formula  symmetry  functional  mean atomic volume [Å³/atom]  lab value
La₂Rh₄ZnSn₃  P4̄m2  r2SCAN meta-GGA  21  -
C₃₄H₃₀N₄O₂  P1̄  r2SCAN+rVV10  9  -
NaGeNbO₅  P2₁/c  r2SCAN meta-GGA  13  volume 12.87 Å³/atom (diffraction)
HfTiNb₂  F4̄3m  r2SCAN meta-GGA  19  -
Zn₂Al₂Sn  I4/mmm  r2SCAN meta-GGA  19  -
Ca3Co4Sn4  I-43m  r2SCAN meta-GGA  21  -
C₂₈H₁₂F₄I₂N₂  P1̄  r2SCAN+rVV10  12  volume 12.53 Å³/atom (293 K, diffraction)
La6Co13Pb  I4/mcm  r2SCAN meta-GGA  19  -
K₃PuP₂S₈  P2₁/c  r2SCAN+rVV10  25  volume 26.30 Å³/atom (diffraction)
Nb12AuGa3  Pmmm  r2SCAN meta-GGA  17  -
CuSnSbO₆  P4₂nm  r2SCAN meta-GGA  11  -
Ca3Rh9Sn3Si2  P-62m  r2SCAN meta-GGA  17  -
Sc4Pd2AuIn  R-3m  r2SCAN meta-GGA  19  -
PdAu₅Zn₆  Cmmm  r2SCAN meta-GGA  15  -
C₂H₅ClN₆PbS  P2₁/c  r2SCAN+rVV10  12  volume 12.27 Å³/atom (296 K, diffraction)
K₆CdBr₈  Fm3̄m  r2SCAN+rVV10  36  -
CdC7H2O6·3H2O  P1  r2SCAN meta-GGA  10  volume 9.51 Å³/atom (120 K, diffraction)
Ca₃Cm₂Sb₃O₁₄  P1̄  r2SCAN meta-GGA  13  -
NaEuVO4  Cmcm  r2SCAN meta-GGA  15  -
Sr6BiSb2I3  C2/m  r2SCAN+rVV10  40  -
Ni₉Al₃C  P4/mmm  r2SCAN meta-GGA  11  -
InPu2Cl6  P-31m  r2SCAN+U  34  -
NiV₃(PO₄)₄  Pm  r2SCAN+U  11  -
NaHg₂OsO₄  I4̄m2  r2SCAN+rVV10  22  -
BaPdMoO6  P312  r2SCAN meta-GGA  15  -
Y₁₆Mg₃Ni₄Al  R3m  r2SCAN meta-GGA  26  -
Ca₃Ni₄Zn₄  I4̄3m  r2SCAN meta-GGA  18  -
K₂SmMoO₄(PO₄)  Ibca  r2SCAN meta-GGA  16  volume 16.41 Å³/atom (298 K, diffraction)
AgPb₃Br₆Cl₂  C2/m  r2SCAN+rVV10  33  -
CrSiTe₄  C2/m  r2SCAN+rVV10  26  -
Fr₃LaF₆  C2/m  r2SCAN meta-GGA  27  -
Rb₂KCdF₅  Immm  r2SCAN meta-GGA  20  -